Simulation summary

Q: What does r2SCAN give for Sr4O3F2 (C2/m)?
A: The rigidity modulus is 31.8 GPa, the elastic modulus is 82.5 GPa, the Poisson's ratio σ is 0.30, the D_calc is 4.25 g/cm³, the inverse volume compressibility is 66.8 GPa and the universal anisotropy factor AU is 0.64.

Q: What does r²SCAN+rVV10 give for Ba6AgO2 (C2/c)?
A: The mean atoms-in-molecules (AIM) basin volume for Ba is 50.3 Å^3, the mean atoms-in-molecules (AIM) basin volume for Ag is 60.2 Å^3 and the mean atoms-in-molecules (AIM) basin volume for O is 20.1 Å^3.

Q: What does r2SCAN give for Ca3PtZn8 (R-3m)?
A: The unscreened plasma frequency is 4.68 eV, the Fermi velocity vF (rms) is 6.08 ×10⁵ m/s, the λ × ρ0 is 14.8 ×10⁻¹⁶ Ω m², the plasma frequency along the direction where it is lowest is 4.67 eV, the ωp,max is 4.70 eV and the ρλ along the most favorable axis is 14.2 ×10⁻¹⁶ Ω m².

Q: What does r2SCAN give for Ba2AgAu (P21/m)?
A: The Bader partial charge averaged over Ba sites is 1.15 e, the Bader partial charge averaged over Ag sites is -1.03 e and the Bader partial charge averaged over Au sites is -1.27 e.

In experiments on EuCo2Ga3 (Cmcm), the volume is 16.84 Å³/atom (diffraction).
Task: estimate the r2SCAN result for EuCo2Ga3 (Cmcm).
Answer: mean atomic volume 16.7 Å³ per atom

When DyVO4 (I41/amd) is measured, the C11 is 242 GPa, the C12 is 50 GPa and the C66 is 15 GPa (tetragonal I4_1/amd, 298 K, Brillouin scattering).
Q: What does r2SCAN give for zircon-type dysprosium vanadate?
A: The C11 is 265 GPa, the C12 is 50.8 GPa, the C13 is 90.6 GPa, the C33 is 331 GPa, the C44 is 49.8 GPa and the C66 is 18.2 GPa.

Task: estimate the r²SCAN+rVV10 result for Tl3Pm2HoSe6 (C2/m).
Answer: m*_DOS (electrons) 2.9 m0, CB effective density of states at room temperature 1.3e+20 cm^-3, splitting between the lowest and second-lowest conduction bands 0.16 eV, hole effective mass 0.28 m0, mh* (DOS) 0.30 m0 and effective valence band density of states (300 K) 4.1e+18 cm^-3

Task: estimate the r²SCAN+rVV10 result for KSb2Cl7 (P-1).
Answer: theoretical minimum direct band gap with spin-orbit coupling 3.65 eV

Q: What does r2SCAN give for Tc2SbO6 (C2/c)?
A: The shortest Tc–O bond length is 1.89 Å and the shortest Sb–O bond length is 2.01 Å.

Task: estimate the r²SCAN shifted to the HSE06 gap result for ZnBe3Te4 (P-43m).
Answer: 589 nm absorption coefficient due to k-conserving transitions 0.00 per μm and ideal solar conversion efficiency of a 0.5 micron thick PV cell without phonon-assisted absorption 4.1 %

Task: estimate the r2SCAN result for MgPt4CuAl2 (R-3m).
Answer: imaginary dielectric function ε2 (interband only) at 3 eV 11 and imaginary dielectric function ε2 (interband only) at 5 eV 5.2

Task: estimate the r²SCAN+U result for CoTiF6 (R-3).
Answer: shortest Ti–F bond length 1.88 Å and shortest Co–F bond length 2.03 Å

Task: estimate the r2SCAN result for MgGa5 (Cmmm).
Answer: number of 4s electrons per gallium atom in filled states 1.3, centre of gravity of the occupied Ga 4s states with respect to the Fermi energy -5.45 eV, number of 4p electrons per gallium atom in filled states 2.0 and centre of gravity of the occupied Ga 4p states with respect to the Fermi energy -4.19 eV

Task: estimate the r2SCAN result for CuMgScSe3 (Cmcm).
Answer: band gap pressure coefficient -6.7 meV/GPa, theoretical band gap volume deformation potential 0.40 eV, theoretical direct-gap volume deformation potential aV 0.00 eV and inverse volume compressibility 60.2 GPa

Task: estimate the r²SCAN+rVV10 result for IST (Immm).
Answer: imaginary dielectric function ε2 (interband only) at 0.5 eV 34, imaginary dielectric function ε2 (interband only) at 0.75 eV 11, imaginary dielectric function ε2 (interband only) at 1 eV 6.6, imaginary dielectric function ε2 (interband only) at 1.25 eV 6.6, imaginary dielectric function ε2 (interband only) at 1.5 eV 8.4 and imaginary dielectric function ε2 (interband only) at 2 eV 22

Q: What does r²SCAN+rVV10 shifted to the HSE06 gap give for Ca2SbAt (R-3m)?
A: The theoretical E_onset − Eg is 0.25 eV, the absorption threshold for vertical transitions at α = 10 μm⁻¹ is 2.32 eV, the 589 nm absorption coefficient due to k-conserving transitions is 3.9 per μm and the ideal solar conversion efficiency of a 0.5 micron thick PV cell without phonon-assisted absorption is 22.6 %.